Computed values

Calculations on AgInSnS4 in #74 with r²SCAN yield a lattice thermal conductivity along a at 300 K by the Boltzmann equation in r2SCAN of 2.34 W/(m K), a lattice thermal conductivity along b at 300 K by the Boltzmann equation in r2SCAN of 1.95 W/(m K), a lattice thermal conductivity along c at 300 K by the Boltzmann equation in r2SCAN of 2.47 W/(m K), a free path beyond which half of the heat is carried at 300 K by the Boltzmann equation in r2SCAN of 55.9 nm, a mean lattice thermal conductivity with one isotope of each element at 300 K by the Boltzmann equation in r2SCAN of 2.26 W/(m K) and a share of the heat-carrying phonons' scattering that is by four-phonon collisions at 300 K by the Boltzmann equation in r2SCAN of 9.5 %. With r²SCAN, we obtain for CuCd2GaTe4 in #121 a lattice thermal conductivity along a at 300 K by the Boltzmann equation in r2SCAN of 4.46 W/(m K), a lattice thermal conductivity along b at 300 K by the Boltzmann equation in r2SCAN of 4.46 W/(m K), a lattice thermal conductivity along c at 300 K by the Boltzmann equation in r2SCAN of 4.10 W/(m K), a free path beyond which half of the heat is carried at 300 K by the Boltzmann equation in r2SCAN of 98.0 nm, a mean lattice thermal conductivity with one isotope of each element at 300 K by the Boltzmann equation in r2SCAN of 4.40 W/(m K) and a share of the heat-carrying phonons' scattering that is by four-phonon collisions at 300 K by the Boltzmann equation in r2SCAN of 16.9 %. With r²SCAN, we obtain for cotunnite-type TiO2 in #62 a lattice thermal conductivity along a at 300 K by the Boltzmann equation in r2SCAN of 6.28 W/(m K), a lattice thermal conductivity along b at 300 K by the Boltzmann equation in r2SCAN of 6.70 W/(m K), a lattice thermal conductivity along c at 300 K by the Boltzmann equation in r2SCAN of 4.15 W/(m K), a free path beyond which half of the heat is carried at 300 K by the Boltzmann equation in r2SCAN of 3.9 nm, a mean lattice thermal conductivity with one isotope of each element at 300 K by the Boltzmann equation in r2SCAN of 5.73 W/(m K) and a share of the heat-carrying phonons' scattering that is by four-phonon collisions at 300 K by the Boltzmann equation in r2SCAN of 11.0 %. Experimentally, TiO2 (rutile, P42/mnm) has a thermal conductivity of 9.69 W/(m K) (single crystal, along c, 311 K, high vacuum apparatus). Experimentally, TiO2 (tetragonal) has a thermal conductivity of 8.4 W/(m K) (single crystal, in the basal plane, 298 K). With r2SCAN+rVV10, we obtain for AgCu2SbS4 in #121 (remark: without scattering by electrons) a lattice thermal conductivity along a at 300 K by the Boltzmann equation in r2SCAN of 1.41 W/(m K), a lattice thermal conductivity along b at 300 K by the Boltzmann equation in r2SCAN of 1.41 W/(m K), a lattice thermal conductivity along c at 300 K by the Boltzmann equation in r2SCAN of 1.06 W/(m K), a mean lattice thermal conductivity with one isotope of each element at 300 K by the Boltzmann equation in r2SCAN of 1.30 W/(m K) and a lattice thermal conductivity in its best direction at 300 K by the Boltzmann equation in r2SCAN of 1.41 W/(m K). With r²SCAN, we obtain for Ho2Sn2O7 in Fd-3m a lattice thermal conductivity along a at 300 K by the Boltzmann equation in r2SCAN of 3.26 W/(m K), a lattice thermal conductivity along b at 300 K by the Boltzmann equation in r2SCAN of 3.26 W/(m K), a lattice thermal conductivity along c at 300 K by the Boltzmann equation in r2SCAN of 3.26 W/(m K), a free path beyond which half of the heat is carried at 300 K by the Boltzmann equation in r2SCAN of 37.8 nm, a mean lattice thermal conductivity with one isotope of each element at 300 K by the Boltzmann equation in r2SCAN of 3.26 W/(m K) and a share of the heat-carrying phonons' scattering that is by four-phonon collisions at 300 K by the Boltzmann equation in r2SCAN of 13.0 %. Calculations on hexagonal La2O2S with r²SCAN yield a lattice thermal conductivity along a at 300 K by the Boltzmann equation in r2SCAN of 11.69 W/(m K), a lattice thermal conductivity along b at 300 K by the Boltzmann equation in r2SCAN of 11.69 W/(m K), a lattice thermal conductivity along c at 300 K by the Boltzmann equation in r2SCAN of 8.61 W/(m K), a free path beyond which half of the heat is carried at 300 K by the Boltzmann equation in r2SCAN of 74.0 nm, a mean lattice thermal conductivity with one isotope of each element at 300 K by the Boltzmann equation in r2SCAN of 10.68 W/(m K) and a share of the heat-carrying phonons' scattering that is by four-phonon collisions at 300 K by the Boltzmann equation in r2SCAN of 3.9 %. As measured, it has a thermal conductivity of 0.05 W/(cm K) (hexagonal, single crystal). With r2SCAN+rVV10, we obtain for NaLaSe4 in #125 a lattice thermal conductivity along a at 300 K by the Boltzmann equation in r2SCAN of 1.95 W/(m K), a lattice thermal conductivity along b at 300 K by the Boltzmann equation in r2SCAN of 1.95 W/(m K), a lattice thermal conductivity along c at 300 K by the Boltzmann equation in r2SCAN of 0.78 W/(m K), a free path beyond which half of the heat is carried at 300 K by the Boltzmann equation in r2SCAN of 14.2 nm, a mean lattice thermal conductivity with one isotope of each element at 300 K by the Boltzmann equation in r2SCAN of 1.57 W/(m K) and a share of the heat-carrying phonons' scattering that is by four-phonon collisions at 300 K by the Boltzmann equation in r2SCAN of 10.0 %. Calculations on 4H-SnS2 with r2SCAN+rVV10 yield a lattice thermal conductivity along a at 300 K by the Boltzmann equation in r2SCAN of 16.00 W/(m K), a lattice thermal conductivity along b at 300 K by the Boltzmann equation in r2SCAN of 16.00 W/(m K), a lattice thermal conductivity along c at 300 K by the Boltzmann equation in r2SCAN of 1.87 W/(m K), a free path beyond which half of the heat is carried at 300 K by the Boltzmann equation in r2SCAN of 63.6 nm, a mean lattice thermal conductivity with one isotope of each element at 300 K by the Boltzmann equation in r2SCAN of 11.51 W/(m K) and a share of the heat-carrying phonons' scattering that is by four-phonon collisions at 300 K by the Boltzmann equation in r2SCAN of 4.3 %. Experimentally, SnS2 (P-3m1) has a thermal conductivity of 3.45 W/(m K) (nanostructure, 16 nm, in the basal plane, 295 K, microfabricated thermoelectric measurement platform).